DFT results

GGA-PBEsol gives K3NaS2O8 in #164 (-1.2% (10-10) biaxial strain) a mean atomic volume of 14.3 Å^3/atom. In experiments on unstrained K3NaS2O8 (P-3m1), the volume is 14.59 Å³/atom (diffraction). GGA-PBEsol gives the rubidium tin lead iodide Rb2SnPbI6 in #123 a mean atomic volume of 47.4 Å^3/atom. PBE+D3(BJ) gives Sn2SSe3 in #156 (+1% (0001) biaxial strain) a mean atomic volume of 25.0 Å^3/atom. PET-OMAD-S (machine-learned potential) gives the lead zirconium tin oxide Pb2ZrSnO6 in #25 (+2.4% (010) biaxial strain) a mean atomic volume of 14.5 Å^3/atom. LAK gives Sn2SSe in #166 (-0.5% (11-20) biaxial strain) a mean atomic volume of 27.6 Å^3/atom. TPSS predicts that the Sr-Mg-Bi compound SrMg2Bi2 in #164 has a mean atomic volume of 32.4 Å^3/atom. GGA-PBEsol predicts that SnGeO4 in #109 (-1.5% (001) biaxial strain) has a mean atomic volume of 10.6 Å^3/atom. GGA-PBE predicts that copper(I) aluminate in #156 has a mean atomic volume of 11.4 Å^3/atom. Experimentally, CuAlO2 (R-3m) has a volume of 10.04 Å³/atom (diffraction). MACE-MPA-0 (machine-learned potential) predicts that the scandium indium gallium oxide ScInGa2O6 in #146 (R3-ordered, unlike-pair fraction 54%) has a mean atomic volume of 11.3 Å^3/atom. GGA-PBEsol predicts that the lanthanum iron aluminum oxide La2FeAlO6 in #148 (+0.5% (0001) biaxial strain) has a mean atomic volume of 10.9 Å^3/atom. PET-MAD-S 1.6+D3(BJ) (machine-learned potential) gives In2PAs in #122 a mean atomic volume of 26.6 Å^3/atom. r2SCAN+D3(BJ) gives sulvanite-type Cu3TaSe4 in P-43m (+0.8% uniaxial strain along [111]) a mean atomic volume of 22.1 Å^3/atom. GGA-PBEsol gives In3P2As in #156 a mean atomic volume of 26.3 Å^3/atom. GGA-PBEsol predicts that the manganese telluride Mn2Te3 in #148 has a mean atomic volume of 21.6 Å^3/atom. GFN1-xTB (tight binding) gives B3N2P in #8 (+2.4% strain applied along the [010] axis) a mean atomic volume of 8.0 Å^3/atom. GGA-PBE gives Hf2SnSiO8 in #119 (+1% (001) biaxial strain) a mean atomic volume of 12.2 Å^3/atom. GGA-PBEsol gives the Zr-Co-Cu-Sn compound Zr2CoCuSn2 in #156 a mean atomic volume of 18.1 Å^3/atom. GGA-PBE gives Mn3Ru2Ge3 in Cmcm a mean atomic volume of 15.6 Å^3/atom. GGA-PBE predicts that BaTiO2S in #6 (-0.8% strain applied along the [010] axis) has a mean atomic volume of 18.5 Å^3/atom. GGA-PBE predicts that the gallium scandium nitride GaSc4N5 in #160 has a mean atomic volume of 14.0 Å^3/atom. GGA-PBEsol predicts that Ti5NbC3N3 in Cm has a mean atomic volume of 9.8 Å^3/atom. GGA-PBEsol predicts that the hafnium niobium phosphide HfNbP2 in #187 (-0.75% strain applied along the [1-100] axis) has a mean atomic volume of 16.6 Å^3/atom. EAM (force field) gives L10 iron platinum in #123 a mean atomic volume of 12.8 Å^3/atom. In the lab, FePt (P4/mmm) shows a volume of 13.80 Å³/atom (diffraction). GFN1-xTB (tight binding) predicts that InAl4P3As2 in #160 (+0.8% (0001) biaxial strain) has a mean atomic volume of 22.7 Å^3/atom. PBE+D3(BJ) gives SnPtS3Se in #156 (-2.4% (0001) biaxial strain) a mean atomic volume of 20.7 Å^3/atom. MACE-MPA-0 (machine-learned potential) predicts that the potassium gold niobium oxide K2AuNbO4 in #187 has a mean atomic volume of 17.7 Å^3/atom. PBE+D3(BJ) predicts that GeSiC2 in R3m has a mean atomic volume of 15.0 Å^3/atom. GGA-PBEsol gives the scandium bismuth oxide Sc3BiO6 in #146 (R3-ordered, unlike-pair fraction 50%) a mean atomic volume of 12.5 Å^3/atom. optB86b-vdW gives In4TeSeS2 in #156 a mean atomic volume of 29.5 Å^3/atom. GGA-PBEsol gives gold a mean atomic volume of 17.3 Å^3/atom. Experiment gives Au (Fm-3m) a volume of 16.88 Å³/atom (293 K, diffraction). GGA-PBE predicts that the silver gallium aluminum oxide Ag2GaAlO4 in #187 has a mean atomic volume of 11.9 Å^3/atom. LDA gives InB2N3 in #42 a mean atomic volume of 10.5 Å^3/atom.